Calculated properties

According to SevenNet-l3i5 (machine-learned potential), TaGaF6 (Fm-3m, No. 225) has a bulk modulus of 34 GPa.

According to PBEsol, LiNbO3-type NiPbO3 (remark: doubtful: the cells may be in different spin or electronic states, so their differences needn't come from the stated change) has a density of states within about 0.2 eV of the Fermi level of 0.440 states/eV per atom.

At the r2SCAN level, ScCu3 (Fm-3m) shows a density of states within about 0.2 eV of the Fermi level of 0.592 states/eV per atom and a mean Fermi velocity of 5.490 10⁵ m/s.

At the mBEEF level, Cs3SeO4H (P-43m, No. 215) shows a volume of 26.4 Å³ per atom.

At the r2SCAN level, Pt5Ag (P4/mmm) shows a density of 19.25 g/cm³, a mean distance to the nearest neighbour of 2.780 Å, a lattice constant a of 2.781 Å, a lattice constant c of 12.09 Å and a mean distance from the Pt site to its 12 nearest neighbours of 2.795 Å.

According to r²SCAN+D3(BJ), K4H2ClBr (P2/m, No. 10) has a volume of 27.6 Å³ per atom.

According to PET-OMat-S (machine-learned potential), PdNiIn3 (P3m1, No. 156) (remark: without LO-TO splitting) has a highest zone-center phonon frequency of 195 cm⁻¹.

According to PET-OMat-S (machine-learned potential), In2Al2PSb3 (R3m, No. 160) ((0001) plane strained biaxially by -1%) has an energy relative to the unstrained cell of 1.725 meV/atom and a mean in-plane stress, positive in tension of -0.913 GPa.

At the r2SCAN level, AlBP2 (P3m1, No. 156) (+1% [11-20] uniaxial strain) shows a theoretical band gap of 0.69 eV.

At the HSE06 level, Hf2TiPt9 (P-3m1, No. 164) shows a theoretical band gap of 0.00 eV.

At the optB86b-vdW level, Zr2VMn (R-3m) (remark: doubtful: it includes the strain energy of another functional's geometry) shows a formation energy of 0.06 eV per atom.

At the PBEsol level, TiNb2Al9 (Fmmm, No. 69) shows a density of states within about 0.4 eV of the Fermi level of 0.285 states/eV per atom, a shear modulus (Hill average) of 104.4 GPa, a Young's modulus (Hill average) of 245.6 GPa, a Poisson's ratio (Hill average) of 0.176, a longitudinal speed of sound in a polycrystal of 7.935 km/s and a transverse speed of sound in a polycrystal of 4.977 km/s.

According to EV93, Cd8S3Se5 (R3m) has a theoretical band gap of 1.30 eV.

According to PBEsol+D3(BJ), cinnabar-type mercury selenide (P3_221, No. 154) ((11-20) plane strained biaxially by +3%) has an energy relative to the unstrained cell of 9.408 meV/atom and a mean in-plane stress, positive in tension of 2.167 GPa.

At the M08-SO level, Na3InP2O8 (C2/m) shows a theoretical smallest direct gap of 8.739 eV.

At the evGW0@r²SCAN level, CaMnBr5Cl (P1, No. 1) shows a theoretical band gap of 2.63 eV.

As measured, Nb3Te4 (P63/m) has a = 10.671, c = 3.647 Å (X-ray powder diffraction). According to r2SCAN, Nb3Te4 (P63/m) has a lattice constant a of 10.80 Å, a lattice constant c of 3.667 Å, a density of 7.068 g/cm³ and a mean distance to the nearest neighbour of 2.807 Å.

At the HSE06 level, Y2CoPdC (P4/mmm, No. 123) shows a lowest optical phonon at the zone centre (negative if imaginary) of 39.81 cm⁻¹.

According to r2SCAN, SrSnO3 (strontium stannate) (Cmcm, No. 63) has a bulk modulus of 143 GPa.

According to PBEsol, Hf2N (dihafnium nitride) (P-3m1, No. 164) has a formation energy of -1.33 eV per atom.

According to PBEsol, BiFeB2O6 (R-3) (on the lattice of YFeB2O6) has a net magnetic moment of 0.50 μB per atom.

At the PBEsol level, Ta2Se3 (P2_1/m, No. 11) ((100) plane strained biaxially by -1.2%) (remark: without LO-TO splitting) shows a highest zone-center phonon frequency of 288 cm⁻¹.

When Bi4O7 (P-1) is measured, the band gap is 1.89 eV (optical gap quoted from earlier work). At the HSE06 level, Bi4O7 (P-1) shows a theoretical band gap of 2.19 eV.

At the r2SCAN level, K2HSBr (P2_1/m, No. 11) shows a lowest optical phonon at the zone centre (negative if imaginary) of 45.97 cm⁻¹, a mean electronic relative permittivity of 2.560 and a long-wavelength refractive index (mean over directions) of 1.600.